## monoclinic WVO₄ [Pc]
WC results
calculated band gap: 0.00 eV

## GaN, two-dimensional crystal
PBE0@PBE results
calculated band gap: 4.34 eV

## Cu3In2AlO6 [C2/m], +1% uniaxial strain along [100]
DFT (PBEsol) results
energy relative to the unstrained cell: 0.949 meV/atom
uniaxial stress, positive in tension: 2.546 GPa

## Ni [Fm-3m]
DFT (PBE) results
volume: 10.9 Å³/atom
expt.: volume 10.94 Å³/atom (diffraction)

## tetragonal LiGaO₂ [P4/mmm], +1.6% uniaxial strain along [001]
SevenNet-l3i5+D3(BJ) (machine-learned potential) results
lowest optical phonon at the zone centre (negative if imaginary): 130.5 cm⁻¹

## monoclinic LuTaO₄ [P2/c], -1.5% uniaxial strain along [100]
MACE-MPA-0 (machine-learned potential) results
remark: doubtful: this method may have relaxed the cell to another structure than the given one
volume: 12.6 Å³/atom
expt.: unstrained LuTaO4 (P2/c): volume 11.92 Å³/atom (diffraction)

## orthorhombic Hf₃Co₂Si₃ [Cmcm], +1% biaxial strain in the (001) plane
PET-MAD-S 1.6 (machine-learned potential) results
volume: 15.2 Å³/atom

## tetragonal LiBiGe₂P₄ [I-4]
DFT (PBE) results
volume: 23.6 Å³/atom

## rhombohedral ordered BAl₀.₅Ga₀.₅O₃ [R-3], at 15 GPa
PET-OMat-S (machine-learned potential) results
volume: 8.0 Å³/atom

## hexagonal InN, +2.25% shear strain between [11-20] and [0001]
GFN1-xTB (tight binding) results
energy relative to the unstrained cell: 0.631 meV/atom
shear stress: 0.518 GPa

## InAlO3 [P63/mmc]
DFT (PBE) results
lowest optical phonon at the zone centre (negative if imaginary): 90.58 cm⁻¹
mean electronic relative permittivity: 3.970
long-wavelength refractive index (mean over directions): 1.992
birefringence (extraordinary less ordinary index): -0.050

## Zn2SSe [P3m1], +2% biaxial strain in the (0001) plane, other dimensions held
SevenNet-0 (machine-learned potential) results
energy relative to the unstrained cell: 7.694 meV/atom
mean in-plane stress, positive in tension: 2.693 GPa

## orthorhombic SrLaCuO₄ [Cmmm], -2.4% biaxial strain in the (001) plane, other dimensions held
DFT (PBEsol) results
density of states within about 0.4 eV of the Fermi level: 0.238 states/eV per atom
energy relative to the unstrained cell: 17.66 meV/atom

## WSSe, sheet, +2% uniaxial strain along a shortest lattice vector
GLLB-SC results
mean electron effective mass: 0.29 m_e

## tetragonal Ba₂ZrPbO₆ [P4/mmm]
PW91 results
remark: doubtful
hole mass (harmonic mean over directions): 1.488 m_e

## rhombohedral AlBSb₂ [R3m], +1.5% biaxial strain in the (0001) plane
DFT (r2SCAN) results
volume: 24.4 Å³/atom

## orthorhombic HfTi₂VO₈ [Cmmm], -1.6% biaxial strain in the (010) plane
DFT (LDA) results
calculated band gap: 0.00 eV

## orthorhombic TaNb₂C₃ [Immm], +1% biaxial strain in the (001) plane
DFT (PBE) results
volume: 11.4 Å³/atom

## MnCl₃, two-dimensional crystal
HSE03 results
largest spin moment on one atom: 4.523 μB

## rhombohedral ordered GaTe₀.₅Se₀.₅ [R3m], at 8 GPa
PBE+D3(BJ) results
lattice constant a: 3.773 Å
lattice constant c: 22.57 Å
density: 6.195 g/cm³
mean distance to the nearest neighbour: 2.439 Å
shortest distance from Te to its first shell of neighbours: 2.566 Å
longest distance from Te to its first shell of neighbours: 2.566 Å

## cubic Cu₇Ni [Fm-3m]
EAM (force field) results
lowest optical phonon at the zone centre (negative if imaginary): 105.3 cm⁻¹

## trigonal InGaAlAs₃ [P3m1]
DFT (PBEsol) results
volume: 24.5 Å³/atom

## orthorhombic ordered Ta₀.₅Nb₀.₅P [Imm2], +1% biaxial strain in the (001) plane
DFT (PBE) results
lattice constant a: 3.365 Å
lattice constant b: 3.380 Å
lattice constant c: 11.33 Å
density: 8.655 g/cm³
mean distance to the nearest neighbour: 2.542 Å
shortest distance from Ta to its first shell of neighbours: 2.543 Å

## MnFe2Pt2Ni7 [Pmm2]
PET-OMat-S (machine-learned potential) results
formation energy: -0.15 eV/atom